First-principles data

We ran phonons alone in r2SCAN, at 300 K on Sc$_{5}$PS$_{4}$ (Immm, orthorhombic) and found that its electron mean free path λ at 300 K (r2SCAN, with any SOC correction) is 4.2 nm and its phonon-limited electrical resistivity at 300 K (r2SCAN, including any spin-orbit correction) is 25.82 μΩ cm.

We ran r2SCAN+rVV10 on Y$_{7}$Pt$_{2}$Se$_{2}$ (Imm2, orthorhombic) and found that its κ-weighted median phonon MFP (r2SCAN, BTE, 300 K) is 22.0 nm and its Γ$_{4ph}$/Γ$_{total}$ of heat-carrying phonons at 300 K (r2SCAN, BTE) is 6.3 %.

When LaRuSi (P4/nmm) is calculated with r2SCAN with the coupling to phonons, the linear specific heat coefficient at the r2SCAN level is 8.26 mJ/(mol K²).

We ran AMSET without the carriers' screening of phonons (r2SCAN's bands fitted to HSE06's, with spin-orbit coupling) on AgHg$_{2}$AlTe$_{4}$ (I$\bar{4}$2m, tetragonal) and found that its relative contribution of polar optical phonons to electron scattering in the pure crystal at 600 K is 96 %, its best-to-worst-axis S²σ ratio at 600 K from AMSET, at the electron concentration that maximizes the best-axis S²σ is 1.2, its maximum n-type power factor along the best axis at 600 K (AMSET) is 3.8 μW/(cm K²), its electrical conductivity at an electron concentration of 10¹⁹ cm⁻³ and 600 K (AMSET) is 297 S/cm and its AMSET-calculated mobility at 600 K for an electron concentration of 10¹⁹ cm⁻³ is 186 cm²/(V s).

We ran r2SCAN+U, under hydrostatic pressure on wolframite-type MnMoO$_{4}$ (P2/c, monoclinic) and found that its B (hydrostatic compression) is 127 GPa.

We ran Meep, on r2SCAN on Rb$_{12}$Na (Im$\bar{3}$, cubic) and found that its extinction ratio of the wire grid at 248 nm is -0.3 dB and its wire-grid polarizer transmittance at 248 nm is 78 %.

We ran r2SCAN on Ho$_{2}$Cr$_{2}$C$_{3}$ (C2/m, monoclinic) and found that its density is 8.42 g/cc, its energy relative to the most stable decomposition products is -20 meV atom⁻¹ and its density of states at the Fermi level is 0.39 per eV per atom.

We ran r2SCAN+DMFT at 600 K with a fixed double counting on Zr$_{2}$Fe$_{3}$Si (P6$_{3}$/mmc, hexagonal) and found that its T$_{vis}$ of a 10 nm metal film from DMFT is 16 %, its paramagnetic gap from the DMFT optics calculation is 0.0 eV, its DMFT optical conductivity integrated up to 0.5 eV, normalized to the band-structure value is 86 %, its optical absorption coefficient α at λ = 5000 nm (DMFT) is 28.3 per μm, its DMFT reflectance at 5000 nm is 84 % and its flat-surface solar absorptivity calculated by DMFT is 36.3 %.

When Ti$_{3}$Rh$_{2}$In$_{3}$ (P$\bar{6}$2m, hexagonal) (spin-orbit: if heavy) is calculated with r2SCAN, the minimum over directions of the phonon-limited resistivity ρ at 300 K (r2SCAN, with SOC correction if any) is 29.56 μΩ cm, the r2SCAN electrical resistivity anisotropy ratio (max/min, including any SOC correction) is 3.35, the phonon-limited resistivity at 77 K from the Ziman formula (r2SCAN, including any spin-orbit correction) is 7.92 μΩ cm, the phonon-limited TCR at 300 K is 0.366 % per K, the r2SCAN Drude scattering time τ of electrons at 300 K, including any SOC correction is 14.1 fs and the ω$_{p}$ (r2SCAN + SOC correction, if any) is 2.50 eV.

When Pb$_{4}$ZrTi$_{3}$O$_{12}$ (I4mm, tetragonal) is calculated with r2SCANh, of the electrons alone, at long wavelengths, the Δn is 0.051 and the RI is 2.362.

We ran r2SCAN on Hf5CrSb2 (I4/mcm) and found that its maximum local magnetic moment is 2.36 μB, its spontaneous magnetization is 0.00 T, its absolute value of the spin polarization at E$_{F}$ is 0.00 % and its energetic preference for ferromagnetism over the lowest-lying alternative ordering is -43 meV per magnetic atom.

We ran r2SCAN on AlRuO$_{4}$ (P2$_{1}$/c, monoclinic) and found that its density is 5.43 g/cc, its energy relative to the most stable decomposition products is 7 meV atom⁻¹ and its cohesive energy is 5.53 eV atom⁻¹.

When Ca$_{3}$Ni$_{4}$Ga$_{4}$ (I$\bar{4}$3m, cubic) is calculated with r2SCAN, the V/N is 18 Å3/atom.

When the (110) surface of Rb4BaF5 (I4/m) is calculated with r2SCAN, the surface formation energy is 0.1 J m⁻².

When CaLaMnNbO$_{6}$ (Pc, monoclinic) is calculated with Boltzmann equation in r2SCAN+U (remark: without scattering by spins), the lattice thermal conductivity anisotropy κ$_{max}$/κ$_{min}$ at 300 K (r2SCAN+U, BTE) is 1.19, the lattice thermal conductivity along the least conductive direction at 300 K (BTE, r2SCAN+U) is 2.10 W/m-K and the isotropically averaged lattice contribution to the thermal conductivity at 300 K (DFT+U, r2SCAN functional) is 2.32 W/m-K.

When Ti$_{3}$MoRh (Cmcm, orthorhombic) is calculated with r2SCAN, the density is 7.34 g/cc, the energy relative to the most stable decomposition products is 6 meV atom⁻¹, the cohesive energy is 5.47 eV atom⁻¹ and the density of states at the Fermi level is 0.72 per eV per atom.

We ran r2SCAN on YSc$_{4}$Zr (Amm2, orthorhombic) (remark: the magnetic order is undecided) and found that its net magnetic moment μ is 0.0 μB per atom.

We ran r2SCAN+rVV10 on BiTa$_{3}$O$_{9}$ (Pnma, orthorhombic) and found that its net magnetic moment μ is 0.0 μB per atom.

We ran r2SCAN on Sc$_{3}$GeSe$_{2}$ (Immm, orthorhombic) and found that its 300 K resistivity of 8-nm-wide square nanowires from r2SCAN, corrected for spin-orbit interaction where applicable is 30.0 μΩ cm, its electron momentum relaxation time at 300 K (Drude model) is 16.0 fs, its phonon-limited resistivity at 77 K from the Ziman formula (r2SCAN, including any spin-orbit correction) is 2.28 μΩ cm, its ħω_p (r²SCAN) is 3.95 eV, its r2SCAN phonon-limited temperature coefficient of resistivity α at 300 K with any correction for spin-orbit coupling is 0.379 % per K and its r2SCAN electrical resistivity anisotropy ratio (max/min, including any SOC correction) is 1.22.

When BaCo(PO4)F (P212121) is calculated with r2SCAN+U, the V/N is 13 Å3/atom. Experimentally, BaCo(PO4)F (P212121) has a volume of 13.10 Å³/atom (120 K, diffraction).

We ran r2SCAN on Mn$_{3}$As (Cmcm, orthorhombic) and found that its ω$_{p}$,mid/ω$_{p}$,max (principal values) is 0.97, its solar absorptivity of a planar surface is 51 %, its visible light transmittance of a film 200 nm thick is 0.00 %, its −ε$_{1}$/ε$_{2}$ at 555 nm is 0.00, its power reflection coefficient at 555 nm is 46 % and its absolute reflectance anisotropy between polarizations at 555 nm is 1 points.

We ran the Bethe-Salpeter equation for an X-ray absorption spectrum (on r2SCAN's bands) on SiP2O7 (P63/m) (remark: at one of O's 2 sites) and found that its X-ray absorption cross section at the first maximum of the oxygen K edge from the Bethe–Salpeter equation is 2.37 Mb.

When NiO (Fm$\bar{3}$m, cubic) (temperature: 300) is calculated with r2SCAN+U (remark: without scattering by spins), the largest principal value of the r2SCAN+U BTE lattice thermal conductivity tensor at 300 K is 42.02 W/m-K, the average lattice thermal conductivity of the isotopically pure crystal at 300 K (BTE, r2SCAN+U) is 43.73 W/m-K, the lattice thermal conductivity along the a axis at 300 K from the Boltzmann transport equation with r2SCAN+U is 42.02 W/m-K, the b-axis κ$_{L}$ at 300 K from the phonon BTE with r2SCAN+U is 42.02 W/m-K and the phonon thermal conductivity in the c direction at 300 K from the BTE with r2SCAN+U force constants is 42.02 W/m-K. Experiment gives NiO (Fm-3m) a thermal conductivity of 20 W/(m K) (ceramic, 300 K, 11.5% porosity) and a thermal conductivity of 30 W/(m K) (300 K).

We ran Meep, on r2SCAN+rVV10 with the gap of HSE06 on Mg2Cd2Te3Se (C2) and found that its flat-lens zone efficiency η under 633 nm illumination is 65.4 %.